Computed values

| crystal | symmetry | functional | result | observed |
|---|---|---|---|---|
| Al4B2N2As3P | P1 | HSE06 | computed direct gap Eg,dir 0.965 eV; median photon energy of the optical transitions 6.046 eV | - |
| wurtzite HgTe | - | r2SCAN | volume 36 Å³/atom | HgTe (F-43m): volume = 33.50 Å³/atom (diffraction) |